DFT results

rock-salt rubidium chloride [Fm3̄m]
functional: PBE+D3(BJ)
cell volume per atom: 36.4 Å3/atom
measured: volume 35.60 Å³/atom (diffraction)